Calculated properties

Compound  Space group  Case  expt.  Method  Remark  Result
trigonal HfZnCu2O4  P-3m1, #164  -  -  vdW-DF  -  DOS within ~0.2 eV of E_F 0.625 states/eV per atom; largest atomic spin magnetic moment 0.001 μ_B
SiO2  Cc  -3.6% uniaxial strain along [010]  -  DFT-r2SCAN  -  strain-induced change in total energy 4.021 meV atom⁻¹; longitudinal stress in uniaxial tension (+) or compression (−) -2.012 GPa
rhombohedral SnZn2GeO6  R3, #146  +1.6% biaxial strain in the (10-10) plane  -  HSE06@PBE  -  calculated E_g (direct) 2.988 eV
hexagonal WC  -  at 4 GPa  -  DFT-PBE  -  volume change -1.010 %
rhombohedral MoAsF  R3m, #160  +0.75% uniaxial strain along [1-100]  -  GW (G₀W₀@PBE)  -  calculated E_g (direct) 1.888 eV
rhombohedral Ga3ScO6  R3, #146  -  -  DFT (LDA)  -  electron effective mass 0.30 m_e
columbite-type SnO2  -  -  SnO2 (P42/mnm): volume = 11.91 Å³/atom (diffraction)  PET-MAD-S 1.6 (machine-learned potential)  -  volume 11.9 Å³/atom
tetragonal GeSi4C5  I-4m2, #119  +2.4% biaxial strain in the (001) plane  -  GFN1-xTB (tight binding)  doubtful  electron effective mass 0.54 m_e
BaS2  C2/c  -  volume = 29.04 Å³/atom (diffraction)  DFT-PBEsol  -  volume 28.2 Å³/atom
monoclinic H2CdGeO4  Pm, #6  -  -  DFT-PBEsol  -  volume 8.9 Å³/atom
rhombohedral CrAgS2  R3m, #160  -  ordered moment = 2.66 μB (for Cr, at 1.5 K, by neutron diffraction, on a powder)  LAK  -  largest atomic spin magnetic moment 3.001 μ_B
rhombohedral HfSrCO  R3m, #160  -1.6% biaxial strain in the (0001) plane  -  DFT-PBE  -  volume 14.8 Å³/atom
monoclinic AlSc2YN4  P2/m, #10  -  -  DFT-PBE  doubtful: the gap is so narrow that the bands may be inverted  electron effective mass 0.19 m_e
orthorhombic GaIn4As5  Imm2, #44  on the lattice of In4GaP5  -  DFT-PBEsol  -  avg. NN distance r_NN 2.473 Å; mean distance d_avg of the 4 nearest atoms from the As site 2.509 Å
Fe3Co5  Pmm2  -  -  DFT-PBEsol  doubtful: it includes the strain energy of another functional's geometry  formation energy 0.02 eV per atom
GaAl2P3  Cc  +3.6% biaxial strain in the (010) plane  -  HSE06@PBE  -  calculated E_g (direct) 2.547 eV
hexagonal IrRu  P-6m2, #187  -  -  optB88-vdW  doubtful: it includes the strain energy of another functional's geometry  formation energy -0.02 eV per atom
orthorhombic Ga2PAs  Pmn2_1, #31  -  -  GFN1-xTB (tight binding)  -  volume 23.2 Å³/atom
rhombohedral PbCdIn3Ca3  R-3m, #166  -  -  MACE-MPA-0 (machine-learned potential)  -  arithmetic mean of the Voigt and Reuss shear moduli 11.45 GPa; VRH-averaged elastic modulus E 30.30 GPa; elastic tensor component C11 40.74 GPa; elastic tensor component C12 18.85 GPa; elastic tensor component C13 21.40 GPa; elastic tensor component C33 56.00 GPa
cubic KI  Fm-3m, #225  -  band gap = 6.3 eV (rocksalt, 80 K, direct, Γ15(3/2)-Γ1 interband threshold, optical absorption)  DFT (LDA)  -  calculated bandgap energy 3.70 eV
monoclinic WTa3C4  C2/c, #15  +0.8% uniaxial strain along [100]  -  DFT (LDA)  -  DOS within ~0.4 eV of E_F 0.326 states/eV per atom; strain-induced change in total energy 1.109 meV atom⁻¹; longitudinal stress in uniaxial tension (+) or compression (−) 4.035 GPa
WSiC2  P3m1  +0.75% biaxial strain in the (0001) plane  -  DFT-PBE  -  volume 11.8 Å³/atom
cubic Ti3TaC4  Pm-3m, #221  -  -  DFT-PBE  -  bulk modulus K 271 GPa
hexagonal GaTi6Sb  P-6m2, #187  at 7.5 GPa  -  DFT-r2SCAN  -  unit-cell edge length a 5.681 Å; c 4.609 Å; crystallographic density D_x 6.170 g cm⁻³; avg. NN distance r_NN 2.820 Å; minimum distance from Sb to its nearest neighbors 2.833 Å; maximum first-shell bond length around antimony 2.840 Å
cubic Bi  Im-3m, #229  -  Bi (phase not stated): density = 9.8 g/cm³ (solid phase)  DFT-PBEsol  -  crystallographic density D_x 11.59 g cm⁻³; avg. NN distance r_NN 3.388 Å; unit-cell edge length a 3.913 Å; smallest separation between any bismuth atom and another atom 3.388 Å
Ni3AgIn6  P3m1  -1.2% biaxial strain in the (11-20) plane  -  DFT-PBEsol  doubtful  strain-induced change in total energy 3.213 meV atom⁻¹
rhombohedral GeVCSn  R3m, #160  -  -  r2SCAN+rVV10  doubtful: it includes the strain energy of another functional's geometry  formation energy 0.42 eV per atom
trigonal PbSiGe2  P3m1, #156  +0.75% biaxial strain in the (0001) plane  -  PET-MAD-S 1.6 (machine-learned potential)  -  volume 26.7 Å³/atom
TlIn2P3  P3m1  +1.5% uniaxial strain along [1-100]  -  DFT-PBEsol  -  unit-cell edge length a 4.229 Å; c 10.23 Å; crystallographic density D_x 5.582 g cm⁻³; avg. NN distance r_NN 2.557 Å; minimum distance from P to its nearest neighbors 2.544 Å; maximum first-shell bond length around phosphorus 2.601 Å
monoclinic Pt3CoGeSi3  Pm, #6  -  -  WC  -  calculated bandgap energy 0.00 eV
tetragonal SnNbPb2S6  P4/mmm, #123  -  -  DFT-PBE  -  volume 24.6 Å³/atom
tetragonal Ti2ZrBa3O9  P4/mmm, #123  -  -  SevenNet-0 (machine-learned potential)  -  formation energy -3.16 eV per atom